DFT results

| formula | space group | system | method | remark | result | lab value |
|---|---|---|---|---|---|---|
| brookite (O2Ti) | - | (010) surface, slab thickness = 13.8 Å | LDA | doubtful: it includes the strain energy of another functional's geometry | surface energy 1.3 J/m^2 | O2Ti (brookite, Pbca): mean surface energy 1 J/m² (calorimetry) |
| CrO4V-III | - | - | PBE | - | largest local spin magnetic moment μ_spin 2.667 Bohr magnetons | ordered moment 2.1 μB (powder, for Cr, 4.2 K, low-resolution neutron diffraction) |
| SbPbAsO6 | P312 | - | r²SCAN | - | formation energy per atom -1.5 eV atom⁻¹ | - |
| MoW2(10-10) surface | P-3m1, trigonal | slab thickness = 15.4 Å | PBEsol | - | surface energy 3.7 J/m^2 | - |
| ilmenite NiO3Ti(0001) surface | - | slab thickness = 18.1 Å | HSE03 | not the ground state | largest local spin magnetic moment μ_spin 1.689 Bohr magnetons | - |
| CFO3RbSr(11-20) surface | P-6m2, hexagonal | slab thickness = 10.5 Å | HSE06 | - | calculated direct gap Eg,dir 5.120 eV | - |
| Al3AsP2(11-20) surface | P3m1, trigonal | slab thickness = 5.9 Å | PBE+D3(BJ) | - | electron affinity (EA) 5.1 eV | - |
| MgTe4Zn3 | P-43m, cubic | - | revPBE | doubtful: it includes the strain energy of another functional's geometry | energy of mixing ΔE_mix (reference states: MgTe and ZnTe, both in space group F-43m) 17.57 meV per atom | - |